Computed values

[PET-OMAD-S (machine-learned potential)] copper indium gold sulfide Cu₆InAuS₄ (space group R-3), (10-10) biaxial strain, ε = -1% (remark: doubtful: the cells may differ in a second way, such as a distortion that only some of them made, so their differences needn't come from the stated change): volume = 16 Å³ per atom
[PBE+D3(BJ)] magnesium zinc oxide MgZnO₂ (space group P3m1), P3m1 ordering, 50% unlike pairs: energy relative to the P3m1 order with 25% unlike pairs = -3.966 meV/atom
[r²SCAN+rVV10] CdTeMoO₆, 2D sheet: ionization energy = 8.3 eV
[MS2] NbSF₂ (space group P4/mmm), (001) biaxial strain, ε = -3%: density of states within about 0.2 eV of the Fermi level = 0.410 states/eV per atom, mean Fermi velocity = 5.456 10⁵ m/s, energy relative to the unstrained cell = 34.21 meV/atom, mean in-plane stress, positive in tension = -10.01 GPa
[LAK] scandium indium nitride Sc₃In₂N₅ (space group I4/mmm): calculated smallest direct gap = 0.995 eV
[LDA] WMo (space group P2/m), +1% biaxial strain in the (001) plane: density of states within about 0.2 eV of the Fermi level = 0.535 states/eV per atom
[PET-OMat-S (machine-learned potential)] lithium tin tungsten oxide Li₂SnWO₆ (space group R3): shear modulus (Hill average) = 88.13 GPa, Young's modulus (Hill average) = 215.5 GPa, elastic constant C11 = 233.8 GPa, elastic constant C12 = 52.30 GPa, elastic constant C13 = 88.36 GPa, elastic constant C33 = 244.6 GPa
[r²SCAN] Ta-Nb-W-Mo compound TaNbW₂Mo₂ (space group Amm2), under uniaxial strain of +2% in the [010] direction: density of states within about 0.2 eV of the Fermi level = 0.466 states/eV per atom
[LDA] HgPbSSe (space group R3m): calculated band gap = 0.3 eV
[PBE+D3(BJ)] TaWS2Se2 (space group P3m1), at 4 GPa: lattice constant a = 3.248 Å, lattice constant c = 11.92 Å, density = 8.944 g/cm³, mean distance to the nearest neighbour = 2.465 Å, shortest distance from Se to its first shell of neighbours = 2.532 Å, longest distance from Se to its first shell of neighbours = 2.564 Å
[PBEsol] gallium indium aluminum nitride GaInAl₂N₄ (space group P4/mmm), under 4 GPa: change in volume = -1.725 %
[PBEsol] Al₆TeO₁₂ (space group R-3): static dielectric constant = 13
[r²SCAN] thorium silicide Th₃Si₂ (space group P4/mbm), under biaxial strain of +2% in the (100) plane, other dimensions fixed (remark: without LO-TO splitting): highest zone-center phonon = 298 cm⁻¹
[r²SCAN] Cu₂SeTe (space group P-6m2): volume = 19 Å³ per atom
[HSE06@PBE] AlSbO₄ (space group P3₁21): calculated band gap = 4.4 eV
[MACE-MPA-0 (machine-learned potential)] cobalt manganese antimonide CoMnSb (space group I-4m2) (remark: not the ground state): formation energy = -0.1 eV per atom
[PET-OMat-S (machine-learned potential)] Cs2Zn2Cl3Br3 (space group P-6m2), +2.4% biaxial strain in the (10-10) plane, other dimensions held: energy relative to the unstrained cell = 3.842 meV/atom, mean in-plane stress, positive in tension = 0.754 GPa
[LDA] yttrium scandium indium nitride Y₂ScInN₄ (space group I-4m2): electron effective mass = 0.30 electron masses
[MACE-MPA-0 (machine-learned potential)] yttrium scandium aluminum nitride YScAlN₃ (space group Imm2): lowest optical phonon at the zone centre (negative if imaginary) = -262.3 cm⁻¹
[PBE] Bi-Sn compound BiSn (space group Fm-3m): volume = 32 Å³ per atom
[SevenNet-l3i5 (machine-learned potential)] Sr₂GeTiO₆ (space group P-3m1): lowest optical phonon at the zone centre (negative if imaginary) = -94.16 cm⁻¹
[PBE] CaCl2 (space group Fm-3m): bulk modulus = 39 GPa
[SevenNet-l3i5+D3(BJ) (machine-learned potential)] magnesium tin oxide MgSn₃O₄ (space group Cm), under uniaxial strain of -1.2% in the [001] direction (remark: doubtful: it relaxed to a cell whose proportions differ from the given one's by over 8%; without LO-TO splitting): highest zone-center phonon = 463 cm⁻¹
[r²SCAN] SnPbSe2 (space group R-3m): density = 7.071 g/cm³, mean distance to the nearest neighbour = 3.035 Å, lattice constant a = 4.313 Å, lattice constant c = 21.16 Å, mean distance from the Pb site to its 6 nearest neighbours = 3.084 Å
[vdW-DF-C09] FeB-type TiSi (space group Pnma), +0.8% uniaxial strain along [001]: density of states within about 0.2 eV of the Fermi level = 0.300 states/eV per atom
[LDA] Hf2CO (space group R-3m): density of states within about 0.2 eV of the Fermi level = 0.262 states/eV per atom, mean Fermi velocity = 7.499 10⁵ m/s
[PBEsol] GeSiO₄ (space group P2₁) (remark: doubtful): formation energy = -2.3 eV per atom
[PBEsol] strontium fluoride SrF₂ (space group Pnma): static dielectric constant = 11; vs measured: SrF2 (Fm-3m): static permittivity 6.46 (at 300 K, by the method of substitution, on single crystals)
[LDA] HCl phase III: calculated smallest direct gap = 5.490 eV
[LAK] Au-Zn compound AuZn₃ (space group Pm-3m): density of states within about 0.2 eV of the Fermi level = 0.221 states/eV per atom, mean Fermi velocity = 14.16 10⁵ m/s
[MACE-MPA-0+D3(BJ) (machine-learned potential)] B1 KF: shear modulus (Hill average) = 18.46 GPa, Young's modulus (Hill average) = 46.21 GPa, elastic constant C11 = 69.87 GPa, elastic constant C12 = 11.59 GPa, elastic constant C44 = 13.48 GPa, Poisson's ratio (Hill average) = 0.252; vs measured: shear modulus 16.4 GPa (single crystal, Voigt-Reuss-Hill average of single-crystal constants), Young's modulus 41 GPa, C11 65.6 GPa (single crystal, 300 K), C12 14.6 GPa (NaCl structure, single crystal, 298 K, adiabatic, ultrasonic), C44 12.5 GPa (single crystal, 300 K), Poisson's ratio 0.28
[rev-vdW-DF2] ReO3-type WO₃, under uniaxial strain of -1% in the [001] direction: volume = 14 Å³ per atom; vs measured: unstrained WO3 (P21/c): volume 13.24 Å³/atom (diffraction)